First-principles data

crystal & space group & system & experiment & functional & remark & result \\
\hline
Sn$_{3}$SiO$_{8}$ & Immm & $\mathrm{V_{O}}^{×}$ (next to 1 Si and 2 Sn), vs. pure elements, 36 atoms/cell & - & WC & doubtful: it includes the strain energy of another functional's geometry & formation energy 3.20 eV \\
BiSb$_{3}$Te$_{6}$ & Pm & 2D form, 1 ML & - & PBE+D3(BJ) & - & formation energy -0.05 eV/atom \\
TiSn2S4Se2 & Cm & Cl substituting for Se (next to 1 Sn and 2 Ti), 16.7% Cl & - & vdW-DF & - & calculated widest gap near the Fermi level 0.273 eV; calculated gap between filled and empty levels 0.000 eV \\
TiMo2ReS8 & No. 25 & neutral sulfur vacancy (next to 1 Mo and 2 Ti), 24-atom supercell, elemental reference states & - & PBE+D3(BJ) & - & formation energy 2.57 eV \\
PbSi$_{2}$C$_{3}$ & Imm2 & $\mathrm{Ga_{Si}}$, 1 of 10 replaced & - & DFT (r2SCAN) & doubtful: the moment doesn't fit the electron count, so bands are partly filled on this k-mesh & calculated widest gap near the Fermi level 0.761 eV; calculated gap between filled and empty levels 0.000 eV \\
1T-platinum(IV) selenide & - & - & - & DFT (LDA) & - & density of states within about 0.4 eV of the Fermi level 0.261 states/eV per atom \\
NiAl & C2/m & - & NiAl (Pm-3m): volume = 11.96 Å³/atom (diffraction) & DFT (r2SCAN) & - & volume 12.2 Å³/atom \\
YSi2 & P6/mmm & Hf substituting for Y, 1 in 12 & - & DFT (PBEsol) & - & density of states within about 0.4 eV of the Fermi level 0.514 states/eV per atom \\
PbSnS2 & R-3m & P substituting for S, 1 in 14 & - & DFT (PBEsol) & - & lattice constant a 4.105 Å; lattice constant c 20.20 Å; mean distance from the doped site to its 6 nearest neighbours 2.830 Å; change in volume per atom 0.096 % \\
BiSbSe$_{2}$Te & R3m & - & - & SevenNet-0+D3(BJ) (machine-learned potential) & - & elastic constant C44 19.06 GPa; Poisson's ratio (Hill average) 0.350 \\
beta-Y2Si2O7 & C2/m & Ge substituting for Si, 1 in 6 & - & DFT (PBEsol) & - & substitution energy 3.62 eV \\
Al4PAs3 & R3m & Sn substituting for Al (site 1 of 4), under +3% of biaxial strain in the (0001) plane ({111} on the underlying cubic axes), 1 in 16 & - & DFT (LDA) & doubtful & calculated widest gap near the Fermi level 0.399 eV \\
AlCu & R$\bar{3}$m & (11$\bar{2}$0) face, 9.7 Å thin film & - & PET-MAD-S 1.6 (machine-learned potential) & - & surface energy 1.39 J/m2 \\
MoWSi$_{4}$ & P4/nmm & - & - & DFT (PBE) & - & volume 13.7 Å³/atom \\
YInScAlN$_{4}$ & Cm & - & - & DFT (r2SCAN) & doubtful: it includes the strain energy of another functional's geometry & formation energy -1.21 eV/atom \\
SnCuPF & P4/mmm & $\mathrm{V_{P}}^{×}$, vs. pure elements, 32 atoms/cell & - & DFT (r2SCAN) & doubtful: it includes the strain energy of another functional's geometry & formation energy 1.34 eV \\
cobalt distannide (CoSn$_{2}$) & I4/mcm & (101) face, 4.2 Å thin film & - & DFT (PBE) & - & density of states within about 0.2 eV of the Fermi level 1.090 states/eV per atom \\
Sr2SeS & P4/mmm & - & - & DFT (r2SCAN) & - & mean electron effective mass 0.40 m_e \\
tetragonal strontium titanium trioxide & I4/mcm & - & SrTiO3 (Pm-3m): refractive index = 2.49 (average index); SrTiO3 (perovskite, Pm-3m): electronic permittivity = 5.2 & DFT (PBEsol) & - & mean electronic relative permittivity 6.372; long-wavelength refractive index (mean over directions) 2.524 \\
Hf$_{3}$TiO$_{8}$ & I$\bar{4}$2m & $\mathrm{H_{i}}^{×}$, vs. pure elements, 24 atoms/cell & - & SevenNet-l3i5 (machine-learned potential) & - & formation energy 1.58 eV \\
WMo$_{3}$ & Cmmm & - & - & DFT (PBE) & - & density of states within about 0.2 eV of the Fermi level 0.578 states/eV per atom; mean Fermi velocity 7.397 10⁵ m/s \\
TaVP$_{2}$O$_{10}$ & Cm & - & - & MS2 & doubtful & hole mass (harmonic mean over directions) 2.171 m_e \\
MgSbSe$_{3}$ & R$\bar{3}$ & 2D form, 1 ML & - & PBE+D3 & doubtful: it includes the strain energy of another functional's geometry & formation energy -0.44 eV/atom \\
NiSi & Pmmn & (001) surface, 14.0 Å film & - & DFT (PBEsol) & - & surface energy 2.16 J/m2 \\